GGA-PBEsol predicts that rutile germania (P4_2/mnm) (-2.25% isotropic strain within the (110) plane) has a V/N of 9 Å^3/atom. When unstrained GeO2 (P42/mnm) is measured, the volume is 9.26 Å³/atom (diffraction).
HSE predicts that YRhPtAu (Pmmm) has a V/N of 17 Å^3/atom.
r2SCAN+D3(BJ) gives β-gold monoselenide (under uniaxial strain of +0.5% in the [001] direction) a V/N of 24 Å^3/atom. As measured, unstrained AuSe (C2/m) has a volume of 23.02 Å³/atom (diffraction).
PET-OMat-S (machine-learned potential) predicts that Ca2STe (P4/mmm) has a V/N of 28 Å^3/atom.
HSE predicts that CaGe2O5 (P-1) (-2% isotropic strain within the (100) plane) has a V/N of 11 Å^3/atom. When unstrained CaGe2O5 (P-1) is measured, the volume is 11.35 Å³/atom (diffraction).
GFN1-xTB (tight binding) gives Be3ZnSe4 (P-43m) (at a pressure of 5 GPa) a V/N of 18 Å^3/atom.
r²SCAN gives Ag3In (Pmm2) a V/N of 18 Å^3/atom. Experimentally, Ag3In (Pm-3m) has a volume of 17.79 Å³/atom (diffraction).
GGA-PBEsol gives YCuOS (R-3m) a V/N of 15 Å^3/atom.